With optB88-vdW, we obtain for B6N5P (space group R32) (under 4 GPa pressure) a directionally averaged hole effective mass (harmonic mean) of 0.461 m₀.

With SevenNet-l3i5 (machine-learned potential), we obtain for K3Ta2NbO9 (space group P-3m1) a min. optical phonon freq. at Γ (imag. as negative) of -128.7 cm-1.

Calculations on BaSrHgP2 (space group P3m1) with GGA-PBEsol yield a mean atomic volume of 28.3 Å³/atom.

Calculations on InAlN2 (space group Pna2_1) with GGA-PBE yield an E_form of -0.63 eV atom⁻¹.

With GGA-PBE, we obtain for SrAl2HfO6 (space group P4/mmm) a theoretical direct gap E_g,dir of 2.749 eV.

With r²SCAN, we obtain for Ge5C3 (space group P3m1) (under 12 GPa pressure) an electronic DOS in a window of about ±0.2 eV centered on the Fermi energy of 0.236 states/eV per atom.

With GGA-PBE, we obtain for NaLaFeTaO6 (space group F-43m) an electronic DOS in a window of about ±0.2 eV centered on the Fermi energy of 0.408 states/eV per atom, a spin polarisation in the vicinity of the Fermi level of -100 % and a maximum atom-resolved spin moment of 0.903 Bohr magnetons.

Calculations on KCrSi3O8 (space group P-1) with PBE+U yield a maximum atom-resolved spin moment of 2.920 Bohr magnetons.

Calculations on PtZnO2 (space group P4/nmm) (ε_biax = -2.25% in the (001) plane) with rev-vdW-DF2 yield a mean atomic volume of 12.0 Å³/atom.

With GGA-PBEsol, we obtain for Y2O3 (space group P6/mmm) (relaxed from P-62m) (remark: without LO-TO splitting) a highest optical phonon frequency at Γ of 645 cm-1. In the lab, Y2O3 (Ia-3) shows a highest zone-centre phonon of 592 cm⁻¹ (powder, Raman).

With DFT-LDA, we obtain for Na3PS2Se2 (space group Fmm2) an E_form of -0.87 eV atom⁻¹.

Calculations on Cs2SnF6 (space group P-3m1) with GGA-PBE yield a bulk modulus B of 19 GPa.

Calculations on La2YScO6 (space group Amm2) with HSE yield a theoretical direct gap E_g,dir of 5.141 eV.

With GFN1-xTB (tight binding), we obtain for Si2GeSn (space group P3m1) (-2.25% uniaxial strain parallel to [1-100]) (remark: without LO-TO splitting) a highest optical phonon frequency at Γ of 449 cm-1.

Calculations on FeNbAs2Cl2 (space group P-6m2) (ε_biax = +1% in the (0001) plane) with PBE+D3(BJ) yield a total magnetic moment per atom of 0.06 μB/atom.

With MACE-MPA-0 (machine-learned potential), we obtain for ScGa2AlO6 (space group Cm) a mean atomic volume of 11.1 Å³/atom.

Calculations on HfWO4 (space group P4/mmm) (ε_biax = +2% in the (110) plane) with RPBE yield an electronic DOS in a window of about ±0.2 eV centered on the Fermi energy of 0.900 states/eV per atom, a ΔE vs. the undeformed cell of 13.13 meV/atom and an avg. in-plane stress (+ = tension) of 10.30 GPa.

Calculations on HfSi3C4 (space group P3m1) (under 3 GPa pressure) with GFN1-xTB (tight binding) (remark: doubtful) yield a directionally averaged hole effective mass (harmonic mean) of 2.436 m₀.

With PET-OMAD-S (machine-learned potential), we obtain for InAlAsP (space group Pmm2) (+2% uniaxial strain parallel to [100]) a mean atomic volume of 24.2 Å³/atom.

Calculations on ZnCdTe2 (space group R3m) (+1.5% biaxial strain in the (0001) plane) with PBE+D3(BJ) yield a theoretical direct gap E_g,dir of 0.753 eV.

With r²SCAN, we obtain for ThHf2O6 (space group C2/m) (remark: doubtful: two programs disagree under PBEsol) an E_form of -3.87 eV atom⁻¹.

With r2SCAN+rVV10, we obtain for RuPtNiSi6 (space group P3m1) an electronic DOS in a window of about ±0.2 eV centered on the Fermi energy of 0.238 states/eV per atom.

With PET-OMat-S (machine-learned potential), we obtain for TiNb3Cu6Al2 (space group P-3m1) an elastic stiffness coefficient c44 of 33.49 GPa, a Poisson's ratio from the Hill-averaged bulk and shear moduli of 0.398, a longitudinal wave velocity of the polycrystalline aggregate of 5.128 km/s, a polycrystalline transverse sound velocity of 2.111 km/s and a Debye temperature (elastic) of 291.9 K.

Calculations on a sheet of PdTe2 (+1% biaxial strain in its plane) with HSE06@PBE yield a theoretical direct gap E_g,dir of 1.900 eV.